First-principles data

Crystal & Symmetry & Case & Method & Atomic volume [Å3/atom] & observed \\
\hline
C4H6Cl10Si4 & P-1 & - & HSE06+D3 & 19.8 & volume = 18.94 Å³/atom (293 K, diffraction) \\
Mn8Co10NiPd & I4/mmm & +2.4% biaxial strain in the (001) plane & PET-OMat-S (machine-learned potential) & 11.9 & - \\
CaCd5As4 & P-3m1 & - & r2SCAN meta-GGA & 23.8 & - \\
Cu2HgSnSTe3 & Cm & uniaxial strain ∥ [010]: +2% & r2SCAN meta-GGA & 28.1 & - \\
Tl2Ag2SeS & Pmma & - & DFT (PBEsol) & 23.5 & - \\
K4AuI2Cl & Imma & - & HSE06 hybrid DFT & 40.8 & - \\
C10H6Se2 & P-1 & - & r2SCAN+rVV10 & 11.5 & volume = 12.25 Å³/atom (298 K, diffraction) \\
CeOI2 & R3m & - & SevenNet-l3i5+D3(BJ) (machine-learned potential) & 27.3 & - \\
Ti2Ni4ZnAl & P-3m1 & uniaxial strain ∥ [1-100]: -3.6% & PET-OMat-S (machine-learned potential) & 13.1 & - \\
TiZrCN & R3m & uniaxial strain ∥ [1-100]: -0.8% & DFT (PBEsol) & 10.9 & - \\
SrReTeO6 & P312 & - & MS-PBEl & 15.3 & - \\
BaAl2B2O7 & Cmcm & - & HSE06 hybrid DFT & 12.0 & - \\
HgZn5S5Se & P3m1 & uniaxial strain ∥ [0001]: -2.4% & DFT-LDA & 19.9 & - \\
MgZn3Po4 & P-43m & - & DFT (PBEsol) & 32.4 & - \\
Nb6MoRu & I4/mmm & - & PET-OMAD-S (machine-learned potential) & 16.7 & - \\
Y2SiCrO8 & I-4 & under 6 GPa pressure & PET-MAD-S 1.6 (machine-learned potential) & 11.0 & - \\